Calculated properties

DFT-PBEsol gives Ti [Fm-3m] a D(E) averaged from about 0.2 eV below to about 0.2 eV above EF of 1.653 states/eV per atom, a mean magnitude of the group velocity on the Fermi surface of 3.555 10⁵ m/s, a VRH shear modulus G of 36.85 GPa, a Hill-averaged Young's modulus of 99.79 GPa, an energy with respect to the hexagonal close-packed structure of 56.48 meV per atom and a ν (Hill average) of 0.354. When Ti (P63/mmc) is measured, the Young's modulus is 106 GPa (99.8-99.9% pure). When Ti (hcp, P63/mmc) is measured, the Poisson's ratio is 0.33. When Ti (α hcp, P63/mmc) is measured, the shear modulus is 43 GPa.

DFT-r2SCAN gives an isolated sheet of NbSnSe4 (same cell size and shape as NbSnS4) an electron work function of 5.15 eV.

PBE0@PBE predicts that ordered PbSe0.5Te0.5 [R-3m] (at a pressure of 2 GPa) has a calculated band gap of 1.18 eV. Experiment gives PbSe0.5Te0.5 (alloy, Fm-3m) at ambient pressure a band gap of 0.3 eV (300 K, optical gap).

DFT-r2SCAN predicts that C15 TaCo2 [Fd-3m] (remark: doubtful: the average over energy may be far from the value at the Fermi level itself, and can even change the other way) has a D(E) averaged from about 0.2 eV below to about 0.2 eV above EF of 0.758 states/eV per atom and a spin polarization around the Fermi energy of 23.45 %.

DFT-PBEsol gives Ti3Al5 [Pmmm] (under biaxial strain of +3% in the (010) plane) an average volume per atom of 16.2 Å3/atom.

DFT-PBEsol gives Cu6InAuS4 [R-3] (-1.5% biaxial strain in the (10-10) plane, other dimensions held) a calculated band gap of 0.00 eV.

DFT-PBE gives InAlGa2O6 [R3] (+2% uniaxial strain along [1-100]) a me* of 0.23 m_0.

rev-vdW-DF2 predicts that Hf2S2SeTe [P3m1] (-1.2% biaxial strain in the (0001) plane) has a D(E) averaged from about 0.2 eV below to about 0.2 eV above EF of 0.383 states/eV per atom, a strain energy of 3.480 meV per atom and an average in-plane stress (σxx + σyy)/2 (tensile > 0) of -1.812 GPa.

DFT-PBE gives GeSi3O8 [C2] a formation energy of -2.41 eV/atom.

PBE+U gives Rb2KFeO3 [C2/m] an a-axis lattice constant of 7.257 Å, a unit cell dimension b of 11.47 Å, a c-axis length of 7.106 Å and a β (conventional cell) of 103.3 °.

DFT-HSE06 gives wurtzite aluminum arsenide [P63mc] a calculated smallest direct gap of 2.428 eV. In the lab, AlAs (zincblende, F-43m) shows a smallest direct gap of 3.03 eV (300 K, excitonic gap, high impurity content, photoluminescence).

HSEsol predicts that LaPb2TaO6 [R3] has a calculated smallest direct gap of 3.355 eV.